Computed values

[DFT-PBEsol] YRuIrSn intermetallic (F-43m, No. 216): mean atomic volume = 17.5 Å³/atom
[r2SCAN+rVV10] GeSbTe (P-3m1): mean atomic volume = 28.8 Å³/atom
[DFT-r2SCAN] Pd5HgS (P4/mmm): mean atomic volume = 15.9 Å³/atom
[DFT-r2SCAN] InYO2F2 (P21, No. 4): mean atomic volume = 14.0 Å³/atom
[r2SCAN+rVV10] As2O2S (P1, No. 1): mean atomic volume = 19.0 Å³/atom
[r2SCAN+rVV10] Li2NbVS4 (lithium niobium vanadium sulfide) (Pmma, No. 51): mean atomic volume = 15.2 Å³/atom
[DFT-r2SCAN] Pd3CuZn4 (P4/mmm), no spin: mean atomic volume = 13.6 Å³/atom
[DFT-r2SCAN] Al6WO12 (aluminum tungsten oxide) (R-3, No. 148): mean atomic volume = 11.4 Å³/atom
[DFT-r2SCAN] Cu7S3Cl4 (R3, No. 146): mean atomic volume = 18.7 Å³/atom
[HSE06+D3] CrWMo2S8 (chromium tungsten molybdenum sulfide) (Cmcm, No. 63): mean atomic volume = 16.5 Å³/atom
[r2SCAN+rVV10] Ho4Sb3 (holmium antimonide) (I-43d, No. 220): mean atomic volume = 26.8 Å³/atom; vs measured: volume 26.67 Å³/atom (diffraction)
[DFT-r2SCAN] Sc2TaB6 (scandium tantalum boride) (P6/mmm, No. 191): mean atomic volume = 9.6 Å³/atom
[DFT-r2SCAN] Sn4As3Se (R-3m, No. 166): mean atomic volume = 24.4 Å³/atom
[r2SCAN+rVV10] Na6Tl(N3)7 (R-3): mean atomic volume = 14.7 Å³/atom
[DFT-r2SCAN] LiPtAsO5 (C2/c): mean atomic volume = 11.0 Å³/atom
[DFT-r2SCAN] Sc2TaPt9 (P4/mmm): mean atomic volume = 15.7 Å³/atom
[r2SCAN+rVV10] MgIrBi (F-43m): mean atomic volume = 21.5 Å³/atom
[DFT-r2SCAN] Y3Zn2N4 (yttrium zinc nitride) (R-3m, No. 166): mean atomic volume = 13.3 Å³/atom
[DFT-r2SCAN] FeNi2Pd (P4/mmm): mean atomic volume = 12.1 Å³/atom
[DFT-r2SCAN] Hf2Fe3Co intermetallic (P63/mmc, No. 194): mean atomic volume = 14.4 Å³/atom
[DFT-r2SCAN] Zr6C2ON2 (C2/m, No. 12): mean atomic volume = 13.6 Å³/atom
[DFT-r2SCAN] CaLa2CeN4 (C2/m): mean atomic volume = 17.2 Å³/atom
[r2SCAN+U] LaCrO4 (lanthanum chromium oxide) (I41/amd, No. 141): mean atomic volume = 15.0 Å³/atom
[DFT-r2SCAN] post-perovskite TiCaO3 (Cmcm, No. 63): mean atomic volume = 11.0 Å³/atom; vs measured: TiCaO3 (Pnma): volume 11.18 Å³/atom (diffraction)